Computed values

At the DFT-r2SCAN level, orthorhombic ordered Sr0.75Ca0.25CuO2 (space group Pmmm, No. 47) shows a volume of 13 Å³ per atom. According to r2SCAN+rVV10, triclinic C10H7N3O (space group P-1, No. 2) has a volume of 10 Å³ per atom. In experiments on C10H7N3O (P-1), the volume is 10.15 Å³/atom (120 K, diffraction). At the r2SCAN+rVV10 level, BiSn4Te5 (space group I4/m) shows a volume of 32 Å³ per atom. According to DFT-r2SCAN, orthorhombic scandium indium silicide Sc5In2Si2 (space group Cmce, No. 64) has a volume of 21 Å³ per atom. At the DFT-r2SCAN level, tetragonal intermetallic La4AgGa (space group P4/mcc, No. 124) shows a volume of 30 Å³ per atom. At the DFT-r2SCAN level, monoclinic intermetallic Ti6Ir5Pd (space group C2/m, No. 12) shows a volume of 15 Å³ per atom. At the DFT-r2SCAN level, orthorhombic tantalum cobalt boride TaCoB3 (space group Cmcm, No. 63) shows a volume of 9 Å³ per atom. According to DFT-r2SCAN, orthorhombic lanthanum zinc phosphide LaZn3P3 (space group Pnma, No. 62) has a volume of 20 Å³ per atom.